At the r²SCAN level, antiperovskite PtMn3N in Pm-3m, #221 shows an unscreened plasma frequency of 2.40 eV, a Fermi-surface rms average of v_F of 2.80 ×10⁵ m/s and an electrical resistivity times electron MFP of 27.7 ×10⁻¹⁶ Ω m².

According to r²SCAN, SrIr2P2 in P3221 has an Ir 5d orbital occupancy per atom of 8.1, a DOS-weighted average of E − E_VBM over occupied Ir 5d states of -3.59 eV, a P 3p orbital occupancy per atom of 3.7 and a DOS-weighted average of E − E_VBM over occupied P 3p states of -4.85 eV.

According to r²SCAN, In2NiYb in Cmcm, #63 has an atomic volume of 20.7 Å³ per atom. In the lab, it shows a volume of 21.08 Å³/atom (diffraction).

At the r²SCAN+U level, KMnCmWO6 in P21, #4 shows a theoretical smallest direct band-gap energy E_g,dir of 2.61 eV and a theoretical band gap with SOC of 2.30 eV.